Within DFT-PBEsol, ZnNiPt2 in I4/mmm (spins ferromagnetic) is found to have an elastic constant C33 of 266.6 GPa, an elastic constant C44 of 106.7 GPa, a largest spin moment on one atom of 0.682 μB, a Poisson's ratio (Hill average) of 0.341, a longitudinal speed of sound in a polycrystal of 4.568 km/s and a transverse speed of sound in a polycrystal of 2.244 km/s. Within DFT-PBEsol, Al6TeO12 in R-3 is found to have a formation energy of -2.62 eV per atom. Co3Mo2Si4 in Imm2 was studied in MACE-MPA-0 (machine-learned potential), where its volume equals 14.0 Å³ per atom. Within TM, Au2InSb in P-1 is found to have a calculated band gap of 0.00 eV. Within DFT-r2SCAN, AlAuSr2 in Amm2 is found to have a density of states within about 0.2 eV of the Fermi level of 0.728 states/eV per atom, a mean Fermi velocity of 4.087 10⁵ m/s, a shear modulus (Hill average) of 12.43 GPa, a Young's modulus (Hill average) of 33.28 GPa, a Poisson's ratio (Hill average) of 0.339 and a longitudinal speed of sound in a polycrystal of 3.129 km/s. Ti2MgB6 in P6/mmm was studied in DFT-HSE06, where its calculated band gap equals 0.00 eV. CuPtZr4 in I422 was studied in DFT-PBEsol, where its formation energy equals -0.47 eV per atom. Within OFR2, Au3W in Pmmn (+1.5% uniaxial strain along [010]) is found to have a density of states within about 0.2 eV of the Fermi level of 1.068 states/eV per atom, an energy relative to the unstrained cell of 1.224 meV/atom and a uniaxial stress, positive in tension of 1.622 GPa. Ba2InSbP in P21/m was studied in DFT-r2SCAN, where its formation energy equals -1.01 eV per atom. Lu2Ca2O5 in P4/mmm was studied in WC, where its formation energy equals -3.20 eV per atom. SrBr2 in P63/mmc was studied in SCAN, where its volume equals 29.9 Å³ per atom. Experimentally, SrBr2 (P4/n) has a volume of 32.22 Å³/atom (diffraction). HoKSe2 in R-3m was studied in DFT-PBEsol, where its volume equals 28.0 Å³ per atom. CsCl-type RuSi was studied in DFT-HSE06 (remark: doubtful: it includes the strain energy of another functional's geometry), where its energy relative to the P4/nmm structure equals -206.6 meV/atom. BaSrCu3O5 in C2/m (C2/m order with 100% unlike pairs) was studied in SevenNet-l3i5 (machine-learned potential), where its transverse speed of sound in a polycrystal equals 2.750 km/s and its elastic Debye temperature equals 374.3 K. Within PET-MAD-S 1.6 (machine-learned potential), Al2B2P3As in P3m1 is found to have a lowest optical phonon at the zone centre (negative if imaginary) of 74.45 cm⁻¹. Mn2SSe in I41/amd was studied in MACE-MPA-0 (machine-learned potential) (remark: not the ground state; without LO-TO splitting), where its highest zone-center phonon frequency equals 249 cm⁻¹. Within DFT-r2SCAN, Ga2InPdLa in Imm2 (+4.5% biaxial strain in the (100) plane, other dimensions held) is found to have a mean distance to the nearest neighbour of 2.728 Å, a shortest distance from In to its first shell of neighbours of 2.718 Å and a longest distance from In to its first shell of neighbours of 2.876 Å. Within DFT-HSE06, delafossite CuGaO2 in R-3m (+1.12% shear strain between [1-100] and [0001]) is found to have a mean electron effective mass of 0.46 electron masses. CaGeBr6 in Fm-3m (on the lattice of SrGeBr6) was studied in HSE12, where its calculated band gap equals 1.24 eV. A 2D sheet of ordered PbSe0.5Te0.5 (on the lattice of Sn2SeTe) was studied in sX-LDA, where its share of 589 nm light that the free film absorbs equals 25.47 % and its share of 193 nm light that the free film absorbs equals 6.702 %. Within PET-OMat-S (machine-learned potential), PbCdSeTe in P2/m is found to have a shear modulus (Hill average) of 17.35 GPa, a Young's modulus (Hill average) of 46.18 GPa, a Poisson's ratio (Hill average) of 0.331, a longitudinal speed of sound in a polycrystal of 3.043 km/s, a transverse speed of sound in a polycrystal of 1.530 km/s and an elastic Debye temperature of 165.4 K. V4Ir4Zn3Cu in I4mm was studied in DFT-r2SCAN, where its density of states within about 0.4 eV of the Fermi level equals 0.370 states/eV per atom. Cu3Au-type Pt3Ti was studied in PBEsol+DMFT, where its largest lasting moment of a d shell in the paramagnet equals 0.115 μB, its largest instantaneous moment of a d shell equals 1.554 μB and its mass enhancement of the quasiparticles equals 1.076. InRbI4O12 in C2 (+1% biaxial strain in the (001) plane) was studied in DFT-r2SCAN, where its lattice constant a equals 13.34 Å, its lattice constant b equals 5.609 Å, its lattice constant c equals 8.972 Å, its density equals 4.759 g/cm³, its mean distance to the nearest neighbour equals 1.885 Å and its shortest distance from O to its first shell of neighbours equals 1.786 Å. SbNSe in P21/c (-1% biaxial strain in the (001) plane) was studied in optB88-vdW, where its hole mass (harmonic mean over directions) equals 0.270 m_e. Within SCAN0, Al4In2P3Sb3 in P3m1 is found to have a calculated smallest direct gap of 1.059 eV. GaInZnSe3Te in P1 (+2.4% uniaxial strain along [100]) was studied in DFT-r2SCAN, where its mean electron effective mass equals 0.16 electron masses. Ni5TlAs in P4/mmm was studied in DFT (LDA), where its volume equals 12.5 Å³ per atom. BiSr2SbO2S3 in P-1 (P-1 order with 80% unlike pairs) was studied in DFT-PBEsol (remark: doubtful: it relaxed to a cell whose proportions differ from the given one's by over 8%), where its formation energy equals -1.59 eV per atom. Within SCAN+rVV10, Cu3ZnAl2 in Immm (remark: doubtful: it includes the strain energy of another functional's geometry) is found to have a formation energy of -0.26 eV per atom. WY6O12 in R-3 (at 4 GPa) was studied in DFT-r2SCAN, where its volume equals 13.2 Å³ per atom. Measurements on WY6O12 (R-3) at ambient pressure find a volume of 13.48 Å³/atom (diffraction). Within PET-MAD-S 1.6 (machine-learned potential), Hf2TaC2N in Imm2 is found to have a bulk modulus of 215 GPa.